Calculated properties

Task: estimate the PBEsol result for Ag_Au in Au2RhSr8 [C2/m] (1 out of 6).
Answer: ΔE_sub 1.09 eV

Task: estimate the WC result for a neutral Al vacancy in Mg4AlNbO8 [F-43m] (56-atom cell).
Answer: M_tot per cell 3 μB and maximum spin magnetic moment on a single atom 0.607 μB

Task: estimate the r2SCAN-L result for V_Au[0] (5-fold site) in Ga4Au3MgSr2 [P-4m2] (supercell of 30 atoms).
Answer: DOS within ~0.4 eV of E_F 0.478 states/eV per atom

Q: What does r2SCAN give for a (101)-oriented surface of Ti5Te4 [I4/m] (film thickness 13.8 Å)?
A: The average nearest-neighbor distance is 2.723 Å, the slab thickness between the outermost nuclei is 12.71 Å and the minimum atomic pair distance r_min is 2.623 Å.

Q: What does r2SCAN give for V_Hf[0] in Zr2HfN3 [P-6m2] (supercell of 48 atoms)?
A: The average outward movement of the atoms coordinating the defect site is 0.113 Å and the largest displacement of a host atom is 0.116 Å.

Task: estimate the PBEsol result for a (100)-oriented surface of EuFCl [P4/nmm] (film thickness 6.0 Å).
Answer: maximum spin magnetic moment on a single atom 6.834 μB

Task: estimate the HSE06 result for V_Nb[0] (site 2 of 2) in Nb3Ti5C4 [Cm] (24-atom cell, chemical potentials of the pure elements) (remark: doubtful: it includes the strain energy of another functional's geometry).
Answer: E_f 4.15 eV

Task: estimate the r2SCAN+SOC result for Hf_Ta in Mo5Ta4 [I4/mmm] (1 out of 12) (remark: doubtful: it includes the strain energy of another functional's geometry).
Answer: ΔE_sub 0.52 eV

Q: What does r2SCAN+D4 give for Sr_i[0] in CdSrCs2Cl6 [Fm-3m] (30-atom cell, chemical potentials of the pure elements)?
A: The E_f is 2.33 eV.

Task: estimate the PBEsol result for Li_Cd in rock salt CdSe (Li doping level: 6.25%).
Answer: DOS within ~0.4 eV of E_F 0.409 states/eV per atom

Q: What does LDA give for Sr2TiSnO6 [Fm-3m]?
A: The incompressibility is 186 GPa.

Q: What does r2SCAN give for PtRu3GeSi3 [P4mm]?
A: The formation energy per atom is -0.38 eV per atom.

Task: estimate the SevenNet-l3i5 (machine-learned potential) result for V_P[0] (site 1 of 6) in ordered InP0.75As0.25 [Pm] (32-atom cell, chemical potentials of the pure elements).
Answer: E_f 2.03 eV

Q: What does r2SCAN give for a (110) film of Zn4Cr (~13 Å slab cut parallel to {210} of the cubic parent structure, with Cd occupying the outermost Zn sites)?
A: The DOS within ~0.2 eV of E_F is 0.340 states/eV per atom and the spin polarisation in the vicinity of the Fermi level is 2.06 %.

Q: What does r2SCAN give for Ca_i[0] in CaSb [P-62m] (supercell of 36 atoms)?
A: The theoretical energy gap between occupied and unoccupied states is 0.000 eV.

Task: estimate the vdW-DF2 result for O_i[0] in CoFe3 [I4/mmm] (supercell of 32 atoms).
Answer: DOS within ~0.4 eV of E_F 0.978 states/eV per atom, spin polarisation in the vicinity of the Fermi level -6.20 %, M_tot per cell 67.53 μB and maximum spin magnetic moment on a single atom 2.531 μB

Q: What does HSE06 give for Mo_V in VNbCSn [P-3m1] (1 out of 8)?
A: The DOS within ~0.4 eV of E_F is 0.418 states/eV per atom.

Q: What does LDA give for the (11-20) surface of CsClF6 [R-3] (15.8 Å film)?
A: The γ_surf is 0.17 J/m².

Q: What does r2SCAN give for the (101) surface of Ni8Sb [I4/mmm] (12.9 Å film) (remark: doubtful)?
A: The work function is 4.48 eV.

Q: What does PBEsol give for Sc_Hf[0] in Co4Hf2ScSi4 [C2/m] (33-atom cell, chemical potentials of the pure elements) (remark: doubtful: it relaxed to a cell whose proportions differ from the given one's by over 8%)?
A: The E_f is 0.24 eV.

Q: What does PET-OMat-S (machine-learned potential) give for Hg_In in a sheet of InSbO3 (1 out of 6)?
A: The ΔE_sub is 3.99 eV.

Q: What does TPSS give for Sn_Sb[0] in SnCu4Sb [F-43m] (supercell of 24 atoms)?
A: The DOS within ~0.4 eV of E_F is 0.322 states/eV per atom.

Task: estimate the BEEF-vdW result for a (11-20) film of Ca2AgAuAs2 (about 9 Å thick).
Answer: theoretical band gap 0.37 eV

Q: What does r2SCAN+D3(BJ) give for V_Se[0] (site 5 of 6) in ordered PtS0.6Se1.2Te0.2 [P3m1] (45-atom cell, chemical potentials of the pure elements)?
A: The E_f is 2.04 eV.

Task: estimate the r2SCAN result for Cu substituting for Ni in Ni2GaO4 [I41/amd] (1 in 8) (remark: doubtful).
Answer: DOS within ~0.4 eV of E_F 0.372 states/eV per atom, spin polarisation in the vicinity of the Fermi level 93.26 %, M_tot per cell 9 μB and maximum spin magnetic moment on a single atom 1.421 μB

Q: What does PBEsol give for Ag3Te [C2/m]?
A: The DOS within ~0.4 eV of E_F is 0.240 states/eV per atom.

Q: What does r2SCAN give for Sc2Ni12P7 [P-6]?
A: The length of lattice vector a is 8.920 Å and the length of lattice vector c is 3.574 Å.
Experiment gives Sc2Ni12P7 (P-6) a = 9.013, c = 3.59 Å (diffraction).

Task: estimate the HSE06+D3(BJ) result for a sheet of HfZrNbS6 [P312] (1 layer) (remark: doubtful: it includes the strain energy of another functional's geometry).
Answer: formation energy per atom -1.44 eV per atom

Task: estimate the HSE06 result for B_i[0] in Sc2NO [R-3m] (28-atom cell, chemical potentials of the pure elements) (remark: doubtful: it includes the strain energy of another functional's geometry).
Answer: E_f 3.16 eV

Task: estimate the PBEsol result for Ge_Ga (site 3 of 5) in Ga5InAs4Sb2 [Pmm2] (1 out of 10).
Answer: ΔE_sub 1.04 eV

Q: What does HSE06 give for a (001)-oriented surface of CdAuRbS2 [Pcca] (film thickness 13.9 Å)?
A: The VBM depth below vacuum is 3.90 eV.

Task: estimate the r2SCAN result for a (11-20) film of TiNaS2 (approximately 10 Å thick).
Answer: DOS within ~0.2 eV of E_F 0.408 states/eV per atom